{"compound": "LaRu2Si2N", "space_group": "I4/mmm, tetragonal", "system": "under uniaxial strain of +3% in the [110] direction, other dimensions fixed", "method": "hybrid DFT (HSE06)", "calculated band gap [eV]": 0.00}
{"compound": "Ru3Rh2Pt", "space_group": "P3m1, trigonal", "method": "SevenNet-l3i5 (machine-learned potential)", "shear modulus (Hill average) [GPa]": 78.32, "Young's modulus (Hill average) [GPa]": 214.8, "elastic constant C11 [GPa]": 408.4, "elastic constant C12 [GPa]": 237.2, "elastic constant C13 [GPa]": 194.4, "elastic constant C33 [GPa]": 429.0}
{"compound": "RhRu2Al3", "space_group": "P4/mmm, tetragonal", "method": "hybrid DFT (HSE06)", "calculated band gap [eV]": 0.00}
{"compound": "TlSeO3F", "space_group": "P21/m, monoclinic", "method": "DFT (r2SCAN)", "energy of formation [eV per atom]": -1.07}
{"compound": "BeCd4S4Se", "space_group": "R3m, rhombohedral", "method": "hybrid DFT (HSE06)", "calculated smallest direct gap [eV]": 1.910}
{"compound": "Ga3AlN2As2", "space_group": "Fmm2", "method": "DFT (r2SCAN)", "volume [Å³ per atom]": 16.2}
{"compound": "YAl3O6", "space_group": "R3, rhombohedral", "method": "DFT (r2SCAN)", "lowest optical phonon at the zone centre (negative if imaginary) [cm⁻¹]": 164.9, "mean electronic relative permittivity": 3.481, "long-wavelength refractive index (mean over directions)": 1.866, "birefringence (extraordinary less ordinary index)": -0.039}
{"compound": "cubic perovskite BaMoO3", "method": "SCAN", "density of states within about 0.2 eV of the Fermi level [states/eV per atom]": 0.378}
{"compound": "Au2ZnSnTe4", "space_group": "I-42m, tetragonal", "method": "r2SCAN+D3(BJ)-ATM", "density of states within about 0.2 eV of the Fermi level [states/eV per atom]": 0.112}
{"compound": "Ba5SeS3Te", "space_group": "Cm, monoclinic", "method": "r2SCAN+D4", "remark": "doubtful", "mean electron mass [electron masses]": 0.43}
{"compound": "TaAu5", "space_group": "C2/m, monoclinic", "system": "at 6 gigapascals", "method": "HISS+SOC", "calculated band gap [eV]": 0.00}
{"compound": "Pd3Se2", "space_group": "R32, rhombohedral", "system": "at 5 gigapascals", "method": "MACE-MPA-0 (machine-learned potential)", "volume [Å³ per atom]": 18.1}
{"compound": "cadmium(II) bromide (CdBr2)", "space_group": "Fm-3m, cubic", "method": "DFT (PBEsol)", "volume [Å³ per atom]": 27.0}
{"compound": "TaCu3", "space_group": "Pm-3m", "method": "HSE12", "calculated band gap [eV]": 0.00}
{"compound": "SnSiSe3", "space_group": "P21/c, monoclinic", "method": "rVV10", "hole mass (harmonic mean over directions) [m_e]": 0.728, "shear modulus (Hill average) [GPa]": 13.20, "Young's modulus (Hill average) [GPa]": 33.14, "highest zone-centre vibration of the computed cell [cm⁻¹]": 441.4, "Poisson's ratio (Hill average)": 0.255}
{"compound": "HgSb2Se2Cl2", "space_group": "C2/m, monoclinic", "method": "DFT (r2SCAN)", "shortest distance from Se to its first shell of neighbours [Å]": 2.642, "longest distance from Se to its first shell of neighbours [Å]": 2.787}
{"compound": "W2CrSe4Te2", "space_group": "P3m1, trigonal", "system": "under uniaxial strain of -3.6% in the [0001] direction, other dimensions fixed", "method": "hybrid DFT (HSE06)", "remark": "not the ground state; doubtful", "calculated band gap [eV]": 1.18}
{"compound": "SrCaIn2Sn8", "space_group": "C2/m, monoclinic", "method": "DFT (PBEsol)", "bulk modulus [GPa]": 43}
{"compound": "Ca2CdSe3", "space_group": "Immm", "method": "DFT (LDA)", "lowest optical phonon at the zone centre (negative if imaginary) [cm⁻¹]": -61.78}
{"compound": "Sc3S2", "space_group": "R-3m", "system": "+1.2% uniaxial strain along [0001]", "method": "HISS", "density of states within about 0.2 eV of the Fermi level [states/eV per atom]": 0.521}
{"compound": "HfIr2Si2", "space_group": "I4/mmm, tetragonal", "method": "hybrid DFT (HSE06)", "density of states within about 0.2 eV of the Fermi level [states/eV per atom]": 0.260}
{"compound": "ZrNbMoP3", "space_group": "R3, rhombohedral", "system": "at the lattice parameters of TaNbMoP3", "method": "DFT (r2SCAN)", "remark": "without LO-TO splitting", "top optical phonon [cm⁻¹]": 420}
{"compound": "body-centered cubic niobium metal", "system": "(001)-plane biaxial strain: +2%", "expt.": "unstrained Nb (Im-3m): volume 17.98 Å³/atom (diffraction)", "method": "SG4", "volume [Å³ per atom]": 17.8}
{"compound": "AgGa2Ge5", "space_group": "Fmmm, orthorhombic", "method": "MS-PBEl", "density of states within about 0.2 eV of the Fermi level [states/eV per atom]": 0.371}